1. K2Bi8S13 in C2/m: r2SCAN+rVV10 theoretical minimum direct band gap with spin-orbit coupling 0.98 eV
2. orthorhombic Y$_{4}$GaSbS$_{9}$ in Aea2: r²SCAN theoretical minimum direct band gap with spin-orbit coupling 2.60 eV
3. MgZnTe2 in Pnma: r2SCAN+rVV10 theoretical minimum direct band gap with spin-orbit coupling 1.99 eV
4. Pb2TeI2 in P-3m1: r2SCAN+rVV10 theoretical minimum direct band gap with spin-orbit coupling 0.90 eV
5. tetragonal Tl$_{2}$CeO$_{2}$F$_{2}$ in I4/mmm: r²SCAN theoretical minimum direct band gap with spin-orbit coupling 2.25 eV
6. Hg2SbBr in Pmma: r2SCAN+rVV10 theoretical minimum direct band gap with spin-orbit coupling 0.37 eV
7. orthorhombic TlCu$_{2}$TaS$_{4}$ in Ama2: r²SCAN theoretical minimum direct band gap with spin-orbit coupling 1.72 eV
8. triclinic Y$_{3}$AuS$_{6}$ in P$\bar{1}$: r²SCAN theoretical minimum direct band gap with spin-orbit coupling 1.06 eV
9. Y2SnCl8 in C2/m: r2SCAN+rVV10 theoretical minimum direct band gap with spin-orbit coupling 2.98 eV
10. monoclinic CsRb$_{2}$PaO$_{4}$ in C2/m: r²SCAN theoretical minimum direct band gap with spin-orbit coupling 3.24 eV
11. monoclinic barium yttrium tantalate in C2/m: r²SCAN theoretical minimum direct band gap with spin-orbit coupling 4.03 eV [experiment: Ba2YTaO6 (Fm-3m): band gap 4.6 eV (powder, diffuse reflectance)]
12. monoclinic LaSb$_{3}$Te$_{6}$ in P2$_{1}$/m: r2SCAN+rVV10 theoretical minimum direct band gap with spin-orbit coupling 0.57 eV
13. C10H24Br3HgN in P-1: r2SCAN+rVV10 theoretical minimum direct band gap with spin-orbit coupling 3.12 eV
14. Sn2SBrCl in P2/c: r2SCAN+rVV10 theoretical minimum direct band gap with spin-orbit coupling 1.46 eV
15. monoclinic AgPaSiO$_{5}$ in C2/c: r²SCAN theoretical minimum direct band gap with spin-orbit coupling 2.75 eV
16. LaReCdH6 in F-43m: r²SCAN theoretical minimum direct band gap with spin-orbit coupling 2.18 eV